With DFT-LDA, we obtain for In6NAs5 [Cm] a calculated E_gap (HOMO-LUMO) of 0.083 eV. With DFT (r2SCAN), we obtain for a substitutional scandium impurity at the niobium site (ScNb) in NbS [P3m1, No. 156] (1 in 18) a lattice parameter a of 3.308 Å, a unit cell dimension c of 3.315 Å, a doped-site bond distance d_avg, averaged over the 6 nearest neighbours of 2.539 Å and a volume change per atom of 0.562 %. Calculations on a substitutional sodium impurity at the lutetium site (NaLu) (site 2 of 2) in Lu2SiO5 [P21/c, No. 14] (1 in 8) with hybrid DFT (HSE06) yield a lattice parameter a of 9.112 Å, a unit cell dimension b of 6.751 Å, a unit cell dimension c of 6.601 Å, a doped-site bond distance d_avg, averaged over the 7 nearest neighbours of 2.446 Å and a volume change per atom of -0.533 %. Calculations on Sc2PdCuAl4 [Amm2, No. 38] with r2SCAN+rVV10 yield a volume of 16.6 A^3/atom. Calculations on the (010) La2Ni2Ga surface [C2/c, No. 15] (11.0 Å film) with MACE-MPA-0 (machine-learned potential) yield a γ_surf of 0.96 J m-2. With DFT (PBEsol), we obtain for Se substituting for Br (site 1 of 3) in KTl4Br5 [Immm] (1 in 15) (remark: doubtful: it relaxed to a cell whose proportions differ from the given one's by over 8%) a substitution energy E_sub of 2.20 eV. Calculations on the (110) Mn5Si surface [P4/mmm, No. 123] (5.8 Å film) with DFT (PBEsol) (remark: doubtful) yield an average distance from each atom to its closest neighbor of 2.322 Å, a film thickness measured between the outermost atomic centers of 4.390 Å and a shortest interatomic contact of 2.252 Å. With DFT-LDA, we obtain for Mg substituting for Mn in Mn2Al [I4/mmm] (1 in 18) (remark: doubtful: it includes the strain energy of another functional's geometry) a substitution energy E_sub of 2.45 eV. Calculations on the (11-20) BaCaAs2 surface [P-6m2, No. 187] (7.1 Å film) with hybrid DFT (HSE06) (remark: doubtful: the cells may differ in a second way, such as a distortion that only some of them made, so their differences needn't come from the stated change) yield an electron work function of 2.87 eV. Calculations on a substitutional zinc impurity at the germanium site (ZnGe) in Sr2Ir2GaGe [P4mm, No. 99] (1 in 4) with hybrid DFT (HSE06) yield an electronic density of states near the Fermi level (within about 0.4 eV) of 0.341 states/eV per atom. With DFT (r2SCAN), we obtain for Ru substituting for Si in ZrSiO4 [I41/amd] (1 in 8) (remark: doubtful) a maximum site-projected spin moment of 1.057 μB. With DFT-LDA, we obtain for CaMg5Al2 [C2/m] an electronic density of states near the Fermi level (within about 0.4 eV) of 0.352 states/eV per atom. Calculations on a substitutional potassium impurity at the radium site (KRa) in Ra2YOsO6 [Fm-3m, No. 225] (1 in 8) with r2SCAN+D3(BJ)-ATM (remark: not the ground state) yield a substitution energy E_sub of 2.89 eV. Calculations on Ta8VMo [Cm] with MACE-MPA-0 (machine-learned potential) yield a K0 of 207 GPa. With hybrid DFT (HSE06), we obtain for a substitutional indium impurity at the germanium site (InGe) (site 1 of 2) in Al2Ge2O7 [P21/m, No. 11] (1 in 8) a substitution energy E_sub of 3.00 eV. Calculations on Sc2CuGa3 [P3m1] with hybrid DFT (HSE06) yield an electronic density of states near the Fermi level (within about 0.2 eV) of 0.157 states/eV per atom. Calculations on In4GaAs5 [R3m, No. 160] with hybrid DFT (HSE06) yield a calculated bandgap of 0.34 eV. As measured, In0.8Ga0.2As (alloy, zinc blende, F-43m) has a band gap of 0.51 eV (film, 300 K, photoluminescence). With r2SCAN+D3(BJ), we obtain for the (010) CuBiO2 surface [C2/m, No. 12] (3.6 Å film) an ionization potential (IP) of 4.85 eV. Calculations on the (110) Nb2Ru3In surface [P4/mmm, No. 123] (6.7 Å film) with HISS yield a calculated bandgap of 0.00 eV. With hybrid DFT (HSE06), we obtain for In3GaPAs3 [P1, No. 1] a calculated maximum gap around the Fermi energy of 0.613 eV and a calculated E_gap (HOMO-LUMO) of 0.613 eV. Calculations on a substitutional cadmium impurity at the zinc site (CdZn) (14-fold site) in LaPd4Zn8 [C2/m, No. 12] (1 in 16) with DFT (PBEsol) yield a substitution energy E_sub of 0.14 eV. With TM, we obtain for BiPO4 [Cmcm, No. 63] (remark: doubtful: it includes the strain energy of another functional's geometry) a formation enthalpy of -2.03 eV/atom. When BiPO4 (monoclinic, P21/c) is measured, the formation enthalpy is -1173 kJ/mol. With DFT (PBEsol), we obtain for a substitutional palladium impurity at the magnesium site (PdMg) (4-fold site) in Mg2SiO4 [Cmc21, No. 36] (1 in 12) a substitution energy E_sub of 5.69 eV. With DFT (r2SCAN), we obtain for a substitutional zinc impurity at the gallium site (Zn_Ga) in V6PtGa [Pm-3, No. 200] (1 in 4) a lattice parameter a of 4.766 Å, a doped-site bond distance d_avg, averaged over the 12 nearest neighbours of 2.673 Å and a volume change per atom of -0.144 %.